{"formula": "MgZn₂BeTe₄", "sg": "No. 31", "xc": "HSE06 hybrid DFT", "calculated least direct gap [eV]": 2.71}
{"formula": "Gd₃BiO₆", "sg": "No. 166", "xc": "HSE06 hybrid DFT", "calculated least direct gap [eV]": 1.25}
{"formula": "GdCu18In9Ga8O36", "sg": "P3m1", "xc": "HSE06 hybrid DFT", "calculated least direct gap [eV]": 1.96}
{"formula": "GeSe", "sg": "No. 58", "xc": "HSE06 hybrid DFT", "calculated least direct gap [eV]": 0.31, "expt.": "GeSe (Pnma): smallest direct gap = 1.15 eV (single crystal, room-temperature absorption)"}
{"formula": "TlLaO(CO₃)", "sg": "No. 187", "xc": "DFT (PBEsol)", "calculated least direct gap [eV]": 2.79}
{"formula": "La₄Nb₆O₁₉", "sg": "No. 23", "xc": "HSE06 hybrid DFT", "calculated least direct gap [eV]": 1.28}
{"formula": "AgIn3As2S2", "sg": "P-4m2", "xc": "HSE06+D3", "calculated least direct gap [eV]": 0.79, "calculated band gap with spin-orbit coupling [eV]": 0.73, "density [g/cm³]": 5.42, "energy above competing phases [meV/atom]": 43}
{"formula": "BaGa4O7", "sg": "C2/c", "xc": "HSE06 hybrid DFT", "calculated least direct gap [eV]": 4.25}
{"formula": "TeO₂", "sg": "No. 154", "xc": "HSE06 hybrid DFT", "calculated least direct gap [eV]": 4.10, "expt.": "TeO2 (alpha-TeO2 (paratellurite), P41212): smallest direct gap = 3.79 eV (powder, diffuse reflectance spectroscopy)"}
{"formula": "BaCa₂Pb₄S₇", "sg": "No. 12", "xc": "HSE06 hybrid DFT", "calculated least direct gap [eV]": 2.41}
{"formula": "Li3TeF", "sg": "Pm-3m", "xc": "r2SCAN meta-GGA", "calculated least direct gap [eV]": 3.34}
{"formula": "Ag3VSe4", "sg": "P-43m", "xc": "HSE06 hybrid DFT", "calculated least direct gap [eV]": 1.81, "calculated band gap with spin-orbit coupling [eV]": 1.54}
{"formula": "Li₄Ca₄Sb₃As", "sg": "No. 189", "xc": "HSE06 hybrid DFT", "calculated least direct gap [eV]": 1.71, "calculated band gap with spin-orbit coupling [eV]": 1.58}
{"formula": "BaZnO2", "sg": "P3121", "xc": "HSE06 hybrid DFT", "calculated least direct gap [eV]": 4.00, "density [g/cm³]": 5.79, "energy above competing phases [meV/atom]": -16}
{"formula": "LaErO3", "sg": "P3m1", "xc": "r2SCAN meta-GGA", "remark": "4f levels left out", "calculated least direct gap [eV]": 4.91}
{"formula": "Sc₄Hf₃O₁₂", "sg": "No. 2", "xc": "HSE06 hybrid DFT", "calculated least direct gap [eV]": 6.08}
{"formula": "Na₂Ti₂As₂O", "sg": "No. 139", "xc": "r2SCAN meta-GGA", "calculated least direct gap [eV]": 0.32}
{"formula": "CsRbPt", "sg": "P63/mmc", "xc": "HSE06 hybrid DFT", "calculated least direct gap [eV]": 2.52}
{"formula": "Ag2ZnF4", "sg": "Fd-3m", "xc": "HSE06 hybrid DFT", "calculated least direct gap [eV]": 2.94}
{"formula": "Ba2PtSi2O7", "sg": "P-421m", "xc": "HSE06 hybrid DFT", "calculated least direct gap [eV]": 3.59}
{"formula": "ScGa(BO3)2", "sg": "R-3", "xc": "HSE06 hybrid DFT", "calculated least direct gap [eV]": 6.68, "calculated band gap with spin-orbit coupling [eV]": 6.51}
{"formula": "BeSnP₂", "sg": "No. 115", "xc": "r²SCAN+rVV10", "calculated least direct gap [eV]": 1.61}
{"formula": "CaSnTe2", "sg": "R-3m", "xc": "HSE06 hybrid DFT", "calculated least direct gap [eV]": 1.52, "calculated band gap with spin-orbit coupling [eV]": 1.32}
{"formula": "ordered Cd₀.₅Zn₀.₅Te", "sg": "No. 122", "xc": "HSE06 hybrid DFT", "calculated least direct gap [eV]": 1.88, "calculated band gap with spin-orbit coupling [eV]": 1.59}